Computed values

[r2SCAN+rVV10] demicheleite-(I) (BiSI) (space group Pnma): calculated band-gap energy = 2.08 eV [measured: band gap 1.59 eV]
[LDA] PtVS2Se2 (space group P2/m): calculated band-gap energy = 0.00 eV
[HSE06@PBE] cubic MoNa2O4: calculated band-gap energy = 6.34 eV [measured: optical gap 4.57 eV (absorption edge from [F(R)hv]^2 plot, UV-Vis diffuse reflectance)]
[GGA-PBEsol] MoTi2S4Se2, freestanding sheet (remark: doubtful: the gap is so narrow that the bands may be crossed or inverted): calculated band-gap energy = 0.07 eV
[r²SCAN] W2GaCuO8 (space group C2/c), under biaxial strain of +2% in the (100) plane, other dimensions fixed: calculated band-gap energy = 0.89 eV
[LDA] Mo3Si5C8 (space group P3m1), +0.75% (0001) biaxial strain: calculated band-gap energy = 0.00 eV
[GGA-PBE] AlScCu2O4 (space group C2/m), cell parameters taken from Cu2InAlO4: calculated band-gap energy = 1.77 eV
[rev-vdW-DF2] Ga6Se2Te7 (space group C2/m): calculated band-gap energy = 0.00 eV